Computed values

formula	symmetry	system	theory	remark	result	lab value
RbCaBi	P4/nmm	-	r2SCAN+rVV10	-	mass per unit volume 4.40 g/cm³; E_compound − E_competing phases -83 meV per atom; crystal binding energy relative to isolated atoms 2.75 eV per atom	-
(0001)-oriented TlSmTe2 surface	R-3m	-	r2SCAN+rVV10	4f levels left out	E_vac − E_CBM (semilocal DFT) 2.79 eV; VBM depth below vacuum (semi-local functional) 3.49 eV	-
Ag2HgSiSe4	P1	-	r²SCAN	-	formation energy -0.32 eV per atom	-
Ba15Cu8ScO24	P1	-	r2SCAN+U	-	formation energy -2.28 eV per atom	-
Na2Mn(SO4)2	C2/c	-	r2SCAN+U+rVV10	-	maximum local magnetic moment 4.27 Bohr magnetons; μ0M 0.00 T; energy of the lowest non-ferromagnetic order relative to the ferromagnetic state -3 meV per magnetic atom	-
BaHf(BO3)2	R-3c	-	r²SCAN	-	mass per unit volume 5.53 g/cm³; E_compound − E_competing phases -40 meV per atom; crystal binding energy relative to isolated atoms 6.99 eV per atom	-
MgIrSi	Pnma	-	r²SCAN	-	net magnetization 0.00 μ_B/atom	-
orthorhombic LaScO3	Pnma	-	HSE06	-	computed E_gap 5.85 eV	band gap = 6.0 eV (onset of optical conductivity)
BaSrCaMoO6	F-43m	start: r²SCAN	GW (G0W0@r2SCAN)	-	computed E_gap 3.89 eV	-
chalcopyrite ZnGeSb2	I-42d	-	r2SCAN+rVV10	-	shear elastic modulus 32 GPa; Young's modulus E 81 GPa	-
Li2BaSiS4	I-42m	-	r²SCAN	-	formation energy -1.60 eV per atom	-
Zn4V2O9	P21	-	r²SCAN	-	formation energy -2.07 eV per atom	-
Cu6FeTiSe8	P-42m	(212) surface	r²SCAN	-	surface energy γ 0.52 J/m^2	-
TiCu3Al	P21/m	-	r²SCAN	-	mass per unit volume 6.68 g/cm³; E_compound − E_competing phases 92 meV per atom; crystal binding energy relative to isolated atoms 4.17 eV per atom; D(EF) 0.50 per eV per atom	-
Ni5Ge3	C2/c	(31-1) surface, no spin	r²SCAN	-	electron work function 4.79 eV	-
Pd3S8	R-3	-	r2SCAN+rVV10	-	bulk modulus K 81 GPa	-